{"formula": "zinc telluride", "sg": "P63mc, no. 186", "xc": "DFT-LDA", "atomic volume [Å³ per atom]": 26.7, "experiment": "ZnTe (F-43m): volume = 28.22 Å³/atom (diffraction)"}
{"formula": "WSnS4", "sg": "P-6m2, no. 187", "xc": "BEEF-vdW", "atomic volume [Å³ per atom]": 22.2}
{"formula": "HgBe3S2Se2", "sg": "Pmm2", "xc": "r2SCAN meta-GGA", "atomic volume [Å³ per atom]": 18.3}
{"formula": "thortveitite-type yttrium pyrosilicate", "case": "-0.75% equibiaxial strain in (100)", "xc": "vdW-DF3-opt2", "atomic volume [Å³ per atom]": 13.0, "experiment": "unstrained Y2Si2O7 (C2/m): volume = 12.91 Å³/atom (100 K, diffraction)"}
{"formula": "MgNi2Ga", "sg": "P4/mmm", "xc": "HSE06 hybrid DFT", "atomic volume [Å³ per atom]": 12.7}
{"formula": "Al3CuHf3Si2", "sg": "P-62m, no. 189", "xc": "MACE-MPA-0 (machine-learned potential)", "atomic volume [Å³ per atom]": 16.2}
{"formula": "Zr2InScC4", "sg": "Cmmm, no. 65", "xc": "HISS", "atomic volume [Å³ per atom]": 13.0}
{"formula": "SnCuAuPd", "sg": "P-1, no. 2", "xc": "r2SCAN meta-GGA", "atomic volume [Å³ per atom]": 16.3}
{"formula": "Na4Rb3CsSe2Te2", "sg": "I4mm, no. 107", "xc": "r2SCAN meta-GGA", "atomic volume [Å³ per atom]": 35.0}
{"formula": "Li2ZrO3", "sg": "Cmmm", "xc": "r2SCAN meta-GGA", "remark": "doubtful: the cell isn't fully relaxed", "atomic volume [Å³ per atom]": 10.7}
{"formula": "VZr2HfN4", "sg": "Pmmm, no. 47", "xc": "GAM", "atomic volume [Å³ per atom]": 11.6}
{"formula": "InCd2NaSe4", "sg": "I-42m, no. 121", "xc": "HSE06 hybrid DFT", "atomic volume [Å³ per atom]": 29.8}
{"formula": "LiYS2", "sg": "P-3m1", "xc": "WC", "atomic volume [Å³ per atom]": 20.0}
{"formula": "W3MoGe8", "sg": "Immm, no. 71", "xc": "r2SCAN meta-GGA", "atomic volume [Å³ per atom]": 15.1}
{"formula": "In2ScLaO6", "sg": "R-3, no. 148", "xc": "HSE06 hybrid DFT", "atomic volume [Å³ per atom]": 15.0}
{"formula": "InMn3C", "sg": "Pm-3m, no. 221", "xc": "HSE06 hybrid DFT", "atomic volume [Å³ per atom]": 15.1}